ZnAg2SiTe4 in I-42m | revTPSS | net magnetic moment 0.00 μB per atom
BaB4O7 in Pmn2_1 | DFT-r2SCAN | volume 8.9 Å³ per atom
Al4RuMo2B2 in Cmmm | DFT-r2SCAN | formation energy -0.57 eV per atom
Hf2ZrC3 in P-3m1, (01-12) surface | DFT-r2SCAN | work function 4.10 eV
Ta6Cs8O19 in I4/m | DFT-r2SCAN | calculated gap's slope with the logarithm of the volume -6.52 eV | gap's slope with pressure 258.6 meV per GPa
ScTe in Fm-3m, (100) surface plane | r²SCAN+rVV10 | work function 3.53 eV
BaLa2In2O7 in P42/mnm | DFT-r2SCAN | volume 15.3 Å³ per atom [expt.: volume 15.18 Å³/atom (diffraction)]
IrPd4ZnGe in P4/mmm | DFT-r2SCAN (remark: the magnetic order is undecided) | net magnetic moment 0.19 μB per atom
GaBi2O6 in P4_2/mnm | DFT-r2SCAN | net magnetic moment 0.00 μB per atom
GaI3O9 in P6_3 | HSE06 with spin-orbit coupling | Rashba coefficient of the conduction edge in HSE06 0.20 eV Å | share of the conduction edge's spins on one axis in HSE06 43 % | overall share of the conduction edge's spins on one axis in HSE06 40 % | valley splitting of the valence edge in HSE06 0.000 meV | excess of the least direct gap over the band gap with spin-orbit coupling in HSE06 0.06 eV
Sn2InAuZn2Te8 in P-4 | DFT-r2SCAN | density 5.97 g/cm³ | energy above competing phases 24 meV/atom | cohesive energy 2.71 eV/atom
L21 SnNi2Mg, (221) surface plane, without spin polarization | DFT-r2SCAN | work function 4.00 eV
GeSe in R-3m | r²SCAN+rVV10 | shear modulus 22 GPa | Young's modulus 54 GPa
GaAl7Sb8 in F-43m | r²SCAN+rVV10 | net magnetic moment 0.00 μB per atom
3C-SiC in F-43m | PBEsol, with HSE06's band energies | acoustic phonons' share of the electrons' resistance, to the nearest 5% 50 % | momentum relaxation time of electrons 380 fs | electron mobility from full matrix elements, along the best axis 2300 cm²/(V s) | size of the Seebeck coefficient with 10¹⁸ electrons per cm³, by that model 390 μV/K | electrons' density-of-states mass on HSE06's bands 0.66 mₑ | weighted electron mobility, the mobility times the density-of-states mass to the power 3/2 1200 cm²/(V s)
ZnSiTeO6 in P4_2nm | DFT-r2SCAN | formation energy -1.75 eV per atom
Cu2SiO3 in Cmc2_1 | an NMR calculation (GIPAW in r²SCAN-L, calibrated on measured shifts) | mean shift of ²⁹Si -99 ppm
TaBi6O12 in R-3 | r²SCAN+rVV10, from the optical spectrum | plasma energy of the free electrons 1.50 eV
Zn3Ga2Te4 in Pmm2 | r²SCAN+rVV10 with independent particles and HSE06's gap, where absorption reaches 1 per μm (remark: 0.48 eV above the gap) | photon energy at which absorption reaches 1 per μm 1.08 eV
Pt2TiO6 in C2/m | DFT-r2SCAN | shear modulus 60 GPa | Young's modulus 161 GPa
W2Sr3O7 in I4/mmm | DFT-r2SCAN | net magnetic moment 0.00 μB per atom
InZn2AuSb8 in P2_1 | DFT-r2SCAN | density 5.98 g/cm³ | energy above competing phases 47 meV/atom | cohesive energy 2.49 eV/atom
NdPtSe3 in Cmcm | DFT-r2SCAN | density 8.67 g/cm³ | energy above competing phases 110 meV/atom | states at Fermi level 0.28 per eV per atom
Os2IrTe6 in Pnma, compare: mixture | PBEsol against the same mixture relaxed again | energy in PBEsol above the mixture of its competing phases 17 meV per atom